Zn5S2Se2Te (R3m), (11-20)-oriented surface, thickness t = 4.0 Å by PBE -> calculated band gap Eg 3.2 eV
MnP-type PdGe by SevenNet-l3i5 (machine-learned potential) -> V/N 17 Å³ per atom; vs measured: volume = 15.75 Å³/atom (diffraction)
TiMo3N4 (P-6m2), Va_Ti^×, 32-atom supercell, elemental reference states by SevenNet-0 (machine-learned potential) -> defect formation enthalpy ΔHf 3.1 eV
Cu2WS2Se2 (Fmm2) by PBE (remark: doubtful) -> effective mass of electrons 1.12 m0
Li3Ag (P6_3/mmc) by WC -> ΔHf -0.1 eV atom⁻¹
NiCu5 (C2/m), (0 1 0)-oriented surface, thickness t = 11.3 Å by r2SCAN -> vacuum work function 4.5 eV
In2TeSe (Cm), sheet, 1 layer by r2SCAN+D3(BJ) -> mean nearest-neighbour distance 2.710 Å, height difference Δz between the highest and lowest atoms 5.710 Å, a-axis lattice constant 4.175 Å, unit cell dimension b 21.57 Å
Sb4Se3Te3 (P-1), Bi_Se (3-fold site), site fraction 1/9 by r2SCAN+rVV10 (remark: doubtful: it includes the strain energy of another functional's geometry) -> energy of substitution 0.5 eV
CoNiAl2 (Pmm2) by r2SCAN -> DOS near EF (about ±0.2 eV) 0.538 states/eV per atom, mean Fermi velocity ⟨vF⟩ 3.486 10⁵ m/s
Sc2AlN3, (10-10) film, about 8 Å thick ({211} on the underlying cubic axes) by r2SCAN+rVV10 -> E_vac − E_VBM 4.1 eV
TaTiGeSi3 (C2) by PBEsol (remark: doubtful: the average over energy may be far from the value at the Fermi level itself, and can even change the other way) -> DOS near EF (about ±0.4 eV) 0.303 states/eV per atom
PdNiZn2 (Pmmm) by PBE -> transverse elastic wave velocity in the polycrystal 2.506 km s⁻¹, elastic-constant Debye temperature TD 352.8 K
TiCuAl4 (I4/mmm), Si substituting for Al, 1 in 16 by PBEsol (remark: doubtful) -> DOS near EF (about ±0.4 eV) 0.663 states/eV per atom
PtSeTe (P3m1), Sb_Pt, site fraction 1/9 by r2SCAN -> DOS near EF (about ±0.4 eV) 0.268 states/eV per atom
Bi2Sb2STe5 (Pm) by PBE+D3(BJ) -> a-axis lattice constant 7.387 Å, unit cell dimension b 4.257 Å, unit cell dimension c 10.24 Å, mass density 7.077 g/cm3, mean nearest-neighbour distance 2.952 Å, β angle of the conventional unit cell 104.0 °
rhombohedral WS2 by PBE+D3(BJ) -> directionally averaged hole effective mass (harmonic mean) 0.624 m0; vs measured: WS2 (single layer, P63/mmc): hole mass = 0.4 m_e (monolayer, film, 110 K, ARPES)
Zr2CN (P4/mmm), B substituting for N, 1 in 8 by PBEsol -> DOS near EF (about ±0.4 eV) 0.222 states/eV per atom
TaNbC2 (P-6m2) by PBEsol (remark: doubtful: it includes the strain energy of another functional's geometry) -> ΔHf -0.2 eV atom⁻¹
C11b FeAl2, (1 0 0)-oriented surface, thickness t = 4.5 Å by PBEsol (remark: doubtful) -> mean nearest-neighbour distance 2.485 Å, film thickness (nucleus to nucleus) 2.985 Å, minimum interatomic distance 2.405 Å
K4NaCl5 (Immm), (0 1 0)-oriented surface, thickness t = 9.2 Å by HSE06@PBE -> calculated band gap Eg 6.2 eV
Ga2NP (P3m1), (11-20) surface, 5.3 Å film by PW91 -> E_vac − E_CBM 4.4 eV
MgCd2S3 (Cm) by LAK -> directionally averaged hole effective mass (harmonic mean) 0.580 m0
Os4Cd3Si3 (C2/m), Va_Si^× (next to 2 Cd, 5 Os and 5 Si), 30-atom simulation cell by r2SCAN -> DOS near EF (about ±0.4 eV) 0.622 states/eV per atom
SrZn2Sb2 (P-3m1), Sr_Zn^×, 30-atom supercell, elemental reference states by PBE+D3 (remark: doubtful: it includes the strain energy of another functional's geometry) -> defect formation enthalpy ΔHf -0.1 eV